First-principles data

1. Ni₉Al₂Ge in P3̄m1: PBEsol atomic volume 11 Å^3/atom
2. (010)-oriented ordered Ta₀.₅Nb₀.₅ surface in Cmmm, 9.3 Å film: AM05 mean density of states in a window of roughly ±0.2 eV centred on EF 1.327 states/eV per atom
3. HfO2, (001) film, about 8 Å thick, with Ta for the outermost Hf: LDA E_vac − E_CBM 3.3 eV
4. (110)-oriented ordered Sc₀.₅Ga₀.₂₅Al₀.₂₅N surface in P4/mmm, 8.7 Å film: PBEsol ionization energy 3.8 eV
5. (010)-oriented CaMgF₄ surface in Cmmm, 3.6 Å film: HSE06@PBE E_vac − E_CBM 2.6 eV
6. (100)-oriented ZrCuSiP surface in P4/nmm, 5.3 Å film: PBEsol mean nearest-neighbor separation 2.433 Å, slab thickness between the outermost nuclei 3.607 Å, minimum nearest-neighbour distance 2.282 Å
7. Cu3AlIn2O6 in C2/m: r2SCAN formation enthalpy -1.6 eV atom⁻¹
8. BiSb3Te6 in Cm, sheet, 3 layers: PBEsol+D3(BJ) ionization energy 4.7 eV
9. Li₄NaAg₃S₄ in P4̄3m: PBE atomic volume 18 Å^3/atom
10. fluorite-type CoSi₂ in Fm3̄m, silicon-site germanium (Ge_{Si}), 1 in 16: PBE mean density of states in a window of roughly ±0.4 eV centred on EF 0.368 states/eV per atom
11. (111)-oriented Zr₃Al surface in Pm3̄m, 10.0 Å film: PBEsol surface energy 1.9 J m-2
12. NbCl₄ in C2/m, chlorine-site selenium (Se_{Cl}) (site 1 of 3), 1 in 24: PBE+D3(BJ) calculated largest spacing between adjacent energy levels near the Fermi level 0.751 eV, calculated energy of the lowest unoccupied state relative to the highest occupied state 0.191 eV
13. InGaZnO₄ in Cm: PBE0@PBE calculated band gap 4.0 eV; vs experiment: InGaZnO4 (R-3m): band gap 3.5 eV (single crystal)
14. Cs₅Rb₆NaO₁₂ in Pmm2: r2SCAN density 4.077 g/cm³, mean nearest-neighbor separation 2.167 Å, a-axis lattice constant 4.134 Å, unit-cell parameter b 6.266 Å, average bond length from Cs to its 6 closest atoms 2.972 Å, average bond length from Na to its 6 closest atoms 2.748 Å
15. RuNiGeSi in Pm: PBEsol calculated band gap 0.0 eV
16. (112̄0)-oriented ordered Si₀.₅Ge₀.₂₅Sn₀.₂₅ surface in R3m, 6.2 Å film, hydrogen-capped: PBE+D3 calculated smallest direct gap 1.617 eV
17. YPtSb in F-43m: HSE06 calculated smallest direct gap 0.785 eV; vs experiment: band gap 0.16 eV (high-temperature resistivity)
18. (110)-oriented MnNiZn₂ surface in P4/mmm, 5.6 Å film: PET-OMat-S (machine-learned potential) surface energy 1.5 J m-2
19. (112̄0)-oriented ordered AlP₀.₅As₀.₅ surface in P3m1, 9.9 Å film: PBE+D2 E_vac − E_CBM 3.9 eV
20. (001)-oriented InI surface in Cmcm, 7.0 Å film: BLYP (remark: doubtful: it includes the strain energy of another functional's geometry) surface energy 0.0 J m-2
21. Al3InN4 in Pm-3m: PBE atomic volume 10 Å^3/atom
22. (010)-oriented Nb₆AsP₅ surface in Imm2, 15.1 Å film: PBEsol mean density of states in a window of roughly ±0.2 eV centred on EF 0.416 states/eV per atom
23. (100)-oriented ordered In₀.₂₅Ga₀.₂₅Al₀.₅N surface in I4̄, 11.5 Å film: rVV10 E_vac − E_CBM 4.6 eV
24. Hf₂TeSO₁₀ in Pmc2₁: PBE average bond length from Te to its 4 closest atoms 1.809 Å